With r²SCAN+D4, we obtain for WO2Cl2 (tungstyl chloride) in Pmc21, orthorhombic a ΔE_f of -1.80 eV/atom. As measured, WO2Cl2 (phase not stated) has a formation enthalpy of -791 kJ/mol (single crystal). Calculations on NpPd3 in Pm-3m with r2SCAN meta-GGA yield a ΔE_f of -0.72 eV/atom. With r2SCAN meta-GGA, we obtain for AcRuSb2 in P4/nmm, tetragonal a ΔE_f of -0.76 eV/atom. Calculations on Cs3MgICl4 in I4/mcm, tetragonal with r²SCAN+rVV10 yield a ΔE_f of -2.18 eV/atom. With r2SCAN meta-GGA, we obtain for cubic lanthanum oxide fluoride in F-43m, cubic a ΔE_f of -4.13 eV/atom. When LaOF (R-3m) is measured, the formation enthalpy is -1211 kJ/mol (powder, 298 K, oxide melt drop solution calorimetry). With r2SCAN meta-GGA, we obtain for CaPd3 in P-4m2, tetragonal a ΔE_f of -0.55 eV/atom. With vdW-DF-cx, we obtain for BaHF (barium fluorohydride) in Pnma, orthorhombic a ΔE_f of -2.28 eV/atom. Calculations on Rh3B2Bi in P-6m2, hexagonal with r²SCAN+rVV10 yield a ΔE_f of -0.29 eV/atom. With r²SCAN+rVV10, we obtain for CsCaBi in P4/nmm, tetragonal a ΔE_f of -0.93 eV/atom. Calculations on LaRhAs in I41md with DFT (PBE) yield a ΔE_f of -1.14 eV/atom. With r2SCAN meta-GGA, we obtain for Y2ThCu4 in P-1 a ΔE_f of -0.14 eV/atom. Calculations on CsPt4Ge4 in I4/m with DFT (PBE) yield a ΔE_f of -0.45 eV/atom.